Q: What does GFN1-xTB (tight binding) give for SnSi3 (space group P-4m2) (remark: without LO-TO splitting)?
A: The highest phonon wavenumber at q = 0 (without LO–TO splitting) is 455 cm-1.

Task: estimate the HSE06 result for a sheet of MgO (magnesium oxide).
Answer: E_vac − E_CBM 1.71 eV

Q: What does PET-OMAD-S (machine-learned potential) give for β-quartz silica ((11-20)-plane biaxial strain: +1.5%)?
A: The energy relative to the unstrained structure is 3.924 meV/atom and the average of the two in-plane principal stresses (tension taken as positive) is 3.030 GPa.

Task: estimate the PBE result for NbS8Ti2V (space group Pmmm, orthorhombic).
Answer: net spin moment 0.07 μB per atom

Q: What does PBE give for a sheet of C (carbon)?
A: The softest optical mode frequency at q = 0 (negative if unstable) is 875.4 cm-1.

Task: estimate the AM05 result for Ni2NBr (space group P3m1).
Answer: N(E) within ~0.2 eV of EF 0.976 states/eV per atom

Q: What does HSE06@PBE give for MoSSe (space group P63mc, hexagonal)?
A: The calculated smallest direct gap is 2.206 eV.

Q: What does PBEsol+U give for SnO2 (tin dioxide) (space group Fd-3m, cubic)?
A: The calculated smallest direct gap is 1.510 eV.
As measured, SnO2 (rutile, P42/mnm) has a band gap of 3.8 eV (powder, UV-vis-NIR diffuse reflectance).

Q: What does LDA give for ordered CdSnS0.5Se1.5 (space group R3m, rhombohedral)?
A: The arithmetic mean of the Voigt and Reuss shear moduli is 27.08 GPa, the aggregate Young's modulus Y (VRH) is 71.98 GPa, the C11 is 109.0 GPa, the C12 is 51.21 GPa, the C13 is 55.31 GPa and the C33 is 90.51 GPa.

Task: estimate the HSEsol result for In5P2AsSb2 (space group Cm).
Answer: calculated electronic band gap 0.33 eV

Q: What does PBE give for Rb2Sn2O5 (space group P4/mmm) (-1.2% uniaxial strain along [100])?
A: The c-axis length is 9.332 Å, the calculated density is 5.366 g/cc, the mean nearest-neighbour (NN) spacing is 2.236 Å, the shortest Sn–neighbor distance in the first coordination shell is 2.028 Å, the maximum distance from Sn to its first-shell neighbors is 2.069 Å and the mean strain normal to the load axis is 0.505 %.

Q: What does r2SCAN give for ordered Sn0.125Si0.875 (space group Pm, monoclinic)?
A: The bulk modulus B is 86 GPa.

Q: What does r2SCAN give for Hf2O6PbSr (space group P4/mmm, tetragonal) (remark: doubtful: it includes the strain energy of another functional's geometry)?
A: The enthalpy of formation is -3.28 eV per atom.

Q: What does PBE give for Al5Ni (space group C2/m, monoclinic) (-3% [100] uniaxial strain)?
A: The mean atomic volume is 14.9 Å^3/atom.

Q: What does MACE-MPA-0 (machine-learned potential) give for AlFeLa2O6 (space group Fm-3m, cubic)?
A: The arithmetic mean of the Voigt and Reuss shear moduli is 97.85 GPa, the aggregate Young's modulus Y (VRH) is 244.6 GPa, the C11 is 279.8 GPa, the C12 is 104.8 GPa, the C44 is 105.4 GPa and the Hill-averaged Poisson ratio is 0.250.

Q: What does r2SCAN give for a sheet of PbI2?
A: The ionization energy is 6.69 eV.